1. PbVWO6 in P4mm: r2SCAN meta-GGA calculated band gap 0.00 eV
2. PbVO3 in Pnma: r2SCAN+U calculated band gap 0.29 eV
3. SnLi₄O₄ in P4̄3m: r2SCANh calculated least direct gap 4.39 eV, density 3.89 g/cm³, energy above competing phases 89 meV/atom
4. FeTcMoB₂ in Cmmm: r2SCAN meta-GGA lead of the best altermagnetic order over the best other 70.4 meV per magnetic atom, mean altermagnetic splitting 0.088 eV, largest altermagnetic splitting 0.67 eV, spin polarisation of a current along its best direction 7 %
5. TcRb₂F₆ in P3̄m1: HSE06 hybrid DFT calculated band gap 4.46 eV
6. PtAlSi in F-43m: r2SCAN meta-GGA bulk modulus 165 GPa
7. GaDyBa₂S₅ in Cmc2₁: DFT (PBE) density 4.59 g/cm³, energy above competing phases 11 meV/atom
8. CuLuTe₂ in P3m1: HSE06 hybrid DFT calculated least direct gap 2.16 eV
9. ZnPtPd in Pnma: DFT (PBE) bulk modulus 171 GPa
10. Fe₄Sr₃TlO₁₂ in Amm2: r2SCAN+U (remark: the magnetic order is undecided) largest atomic moment 3.72 μB, magnetisation 0.37 T, size of the spin polarisation at Fermi level 33 %, lead of parallel spins over the best other order -11 meV per magnetic atom
11. ThNBr in P4/nmm: optB86b-vdW density 8.57 g/cm³, energy above competing phases -310 meV/atom
12. Os₂ReScB₂ in P6̄2m: r2SCAN meta-GGA bulk modulus 306 GPa
13. CrSr₂Cl₆ in C2: r2SCAN+U (remark: the magnetic order is undecided) largest atomic moment 3.45 μB, magnetisation 0.16 T, lead of parallel spins over the best other order 0.0 meV per magnetic atom
14. PbSrLi₂ in Fm3̄m: r2SCAN meta-GGA volume 23.8 Å³/atom
15. CoBaO₂ in I4̄2d: r2SCAN meta-GGA density 6.20 g/cm³, energy above competing phases 92 meV/atom, cohesive energy 5.04 eV/atom
16. Fe₃Cd₂Li₃S₈ in Cc: r2SCAN+rVV10 calculated band gap 1.08 eV
17. Pt₃Ni₂Li₄Ge in R3̄m: r2SCAN meta-GGA volume 12.0 Å³/atom
18. Cu₂SrS₂ in I4/mmm: HSEsol calculated band gap 2.00 eV
19. TaIrSi in F-43m: r2SCAN meta-GGA volume 17.3 Å³/atom [observed: TaIrSi (Pnma): volume 14.64 Å³/atom (diffraction)]
20. Eu5Nb4TcO20 in C2/c: r2SCAN meta-GGA density 6.57 g/cm³, energy above competing phases -18 meV/atom, cohesive energy 6.33 eV/atom, states at Fermi level 0.60 per eV per atom
21. BeHPO₄·H₂O in Cc: r2SCAN meta-GGA density 2.18 g/cm³, energy above competing phases 8 meV/atom, cohesive energy 4.77 eV/atom
22. Be₂HBO₃F₂ in P2: HSE06 hybrid DFT calculated least direct gap 8.09 eV, density 2.03 g/cm³
23. Cd₃Na in Fm3̄m: r2SCAN meta-GGA density 6.76 g/cm³, cohesive energy 1.15 eV/atom, states at Fermi level 0.29 per eV per atom
24. Pb₄K₃O₆ in R3: r2SCAN meta-GGA magnetic moment 0.00 μB/atom